Calculations on CaNiZn4 (#187) with PBEsol yield an E_f of -0.26 eV/atom.

Calculations on Ag2BiAsO6 (#5) (uniaxially strained by +1.2% along [100]) with PET-OMat-S (machine-learned potential) yield a cell volume per atom of 14.5 Å3/atom.

Calculations on C16 Zr2Ni with r²SCAN+SOC yield a N(E) within ~0.2 eV of EF of 0.942 states/eV per atom.

Experimentally, MgAl2S4 (Pnma) has a band gap of 4.14 eV (single crystal, 300 K, optical energy gap). With TM, we obtain for MgAl2S4 (magnesium thioaluminate) (#111) a calculated VBM–CBM gap of 3.02 eV.